First-principles data

- Sn3Si5 (space group P3m1): DFT (PBEsol) atomic volume 25 Å³/atom
- WMoS2Se2 (space group P3m1), +4.5% biaxial strain in the (0001) plane, other dimensions held: PBE+D3(BJ) calculated band gap 0.3 eV; vs experimental value: WMoS2Se2 (alloy, P63/mmc): optical gap 1.74 eV (nanostructure, UV-Vis absorbance)
- NiO, nanosheet, -2.4% in-plane uniaxial strain perpendicular to the shortest lattice vector: DFT (PBEsol) magnetic moment 0.5 μB/atom
- HfWN2 (space group No. 174), (0001)-plane biaxial strain: +1.5%: DFT (r2SCAN) lattice parameter a 5.309 Å, lattice parameter c 5.787 Å, D_calc 13.77 g/cc, mean nearest-neighbour distance 2.110 Å, min. W–1NN distance 2.029 Å, maximum first-shell bond length around tungsten 2.160 Å
- In (space group R-3m): DFT (r2SCAN) atomic volume 26 Å³/atom; vs experimental value: In (I4/mmm): volume 25.49 Å³/atom (diffraction)
- CdZnS2 (space group P3m1): WC atomic volume 22 Å³/atom
- PtNiSi2 (space group No. 26), (010)-plane biaxial strain: +1.6%: DFT (PBE) atomic volume 14 Å³/atom
- HfSn3O8 (space group No. 47): GLLB-SC mh* (harmonic average over directions) 1.721 m₀
- BaAg2Se2 (space group No. 139): DFT (PBE) atomic volume 26 Å³/atom
- orthorhombic Ba2SiO4 (space group No. 62): DFT (PBE) (remark: doubtful) mh* (harmonic average over directions) 2.748 m₀
- SnPt2S6 (space group No. 162): SevenNet-l3i5+D3(BJ) (machine-learned potential) min. optical phonon freq. at Γ (imag. as negative) 68.13 cm-1
- HfZrSnSe6, sheet: r2SCAN+rVV10 valence band maximum below the vacuum level 6.2 eV
- B2 TaRu (space group Pm-3m): RPBE atomic volume 16 Å³/atom; vs experimental value: volume 16.19 Å³/atom (diffraction)
- CoFe (space group R-3m): DFT (PBEsol) formation enthalpy 0.1 eV atom⁻¹
- zincite (ZnO): PBE+D3(BJ) conduction-band effective mass 0.14 m₀; vs experimental value: electron mass 0.28 m_e (density-of-states)
- TiMo5 (space group No. 123), ε = +2% along [100], all other strain components zero: DFT (PBE) (remark: doubtful: the k-mesh, or the interpolation on it, may be too coarse) electronic DOS in a window of about ±0.2 eV centered on the Fermi energy 0.563 states/eV per atom